Simulation summary

Formula & Space group & System & measured & Method & Remark & Result \\
\hline
tetragonal Zr2Ge2SeO & P4mm & - & - & MACE-MPA-0 (machine-learned potential) & without LO-TO splitting & highest zone-center phonon 304 cm⁻¹ \\
tetragonal lead hafnate & I4/m & +3% biaxial strain in the (001) plane & unstrained PbHfO3 (Pbam): volume 13.97 Å³/atom (diffraction) & DFT-PBEsol & - & volume 17.4 Å³ per atom \\
trigonal Sc2Ge2Se5 & P-3m1 & - & - & DFT-HSE06 & - & calculated band gap 1.18 eV \\
ZrPdS4 & P2/m & +2.4% biaxial strain in the (100) plane, other dimensions held & - & rVV10 & doubtful: the gap is so narrow that the bands may be crossed or inverted & calculated smallest direct gap 0.443 eV \\
A15 V3Pt & Pm-3n & - & - & DFT-r2SCAN & - & density of states within about 0.2 eV of the Fermi level 1.296 states/eV per atom \\
trigonal Zn2MgS2Se & P3m1 & at 1 GPa & - & DFT-PBE & - & change in volume -1.595 % \\
hexagonal AlBNAs & P-6m2 & - & - & PET-OMat-S+D3(BJ) (machine-learned potential) & - & volume 15.4 Å³ per atom \\
HfZrO4 & P-4m2 & +2.4% biaxial strain in the (001) plane, other dimensions held & - & GW (G0W0@PBE) & - & calculated band gap 5.38 eV \\
hexagonal PtMnHf & P-62c & - & - & DFT-PBE & - & magnetic moment 0.00 μB per atom \\
trigonal Ga2InNAs2 & P3m1 & - & - & PET-OMat-S (machine-learned potential) & - & lowest optical phonon at the zone centre (negative if imaginary) 37.05 cm⁻¹ \\
Ta2O5 & Cmmm & - & - & DFT-r2SCAN & without LO-TO splitting & highest zone-center phonon 859 cm⁻¹ \\
tetragonal GaAgCs2Cl6 & P4/mmm & at 2 GPa & - & PET-OMat-S (machine-learned potential) & - & volume 26.9 Å³ per atom \\
trigonal MoW2Se9 & P-3m1 & - & - & PET-MAD-S 1.6 (machine-learned potential) & - & volume 29.3 Å³ per atom \\
tetragonal Al2ScLaO6 & I-42m & at 1.5 GPa & - & DFT-r2SCAN & - & calculated smallest direct gap 3.511 eV \\
tetragonal ReMnCa3S7 & I4mm & - & - & DFT-PBEsol & doubtful & magnetic moment 0.30 μB per atom \\
MgAl4GeN6 & Cm & - & - & DFT-PBEsol & doubtful & hole mass (harmonic mean over directions) 0.977 m_e \\